First-principles data

* R-niobium pentoxide: PBE+D3(BJ) volume 14.0 Å^3/atom [expt.: volume = 14.64 Å³/atom (diffraction)]
* NbSiC2 [No. 186]: PET-OMAD-S (machine-learned potential) lowest Γ-point phonon frequency excluding acoustic modes (imaginary reported as negative) 76.51 cm^-1
* 1T-tin disulfide, -3% axial strain in the [11-20] direction: PBE+D3(BJ) elastic strain energy 7.805 meV per atom, uniaxial normal stress (compression negative) -3.797 GPa
* BaSiSb2 [No. 156], in the unit cell of EuSiSb2: PBEsol density of electronic states g(E) within roughly 0.2 eV on either side of the Fermi level 0.834 states/eV per atom, avg. Fermi velocity vF 3.312 10⁵ m/s
* TaVSe5 [I4mm], at 4 GPa: PET-OMat-S (machine-learned potential) volume 33.7 Å^3/atom
* Mg6AuAg [No. 123], in the unit cell of Mg6AuCu: WC calculated VBM–CBM gap 0.00 eV
* Ba2ZrPbO6 [P4/mmm], -1% uniaxial strain along [001]: SevenNet-0 (machine-learned potential) volume 15.8 Å^3/atom
* ReMoO6 [P4/mmm], at 2.5 GPa: PBEsol density of electronic states g(E) within roughly 0.2 eV on either side of the Fermi level 0.154 states/eV per atom
* Y2O3 [Ia-3], on the lattice of In2O3: HSE06@PBE calculated lowest direct band-gap energy E_dir 6.320 eV [expt.: unstrained Y2O3 (Ia-3): band gap = 5.6 eV (approximate)]
* Zr2Si3C2Ge3 [Imm2]: PBE volume 17.3 Å^3/atom
* PbSnS2 [Cm], -4.5% biaxial strain in the (010) plane: PBEsol volume 23.4 Å^3/atom
* rock-salt tantalum carbide, under biaxial strain of -1.6% in the (001) plane: PET-OMAD-S (machine-learned potential) (remark: without LO-TO splitting) highest phonon wavenumber at q = 0 (without LO–TO splitting) 619 cm^-1
* B3NPAs [P3m1]: HSEsol calculated lowest direct band-gap energy E_dir 1.109 eV
* body-centered cubic niobium: PET-MAD-S 1.6 (machine-learned potential) compression modulus 107 GPa [expt.: bulk modulus = 170 GPa (polycrystal, 293 K)]
* VAsO5 [P-1], +2% biaxial strain in the (001) plane: PBE+D3(BJ) (remark: doubtful) electron band mass 5.52 m_e
* wurtzite indium phosphide [No. 186]: LDA (remark: without LO-TO splitting) highest phonon wavenumber at q = 0 (without LO–TO splitting) 334 cm^-1 [expt.: InP (zinc blende, F-43m): highest zone-centre phonon = 305 cm⁻¹ (single crystal, 300 K, Raman scattering)]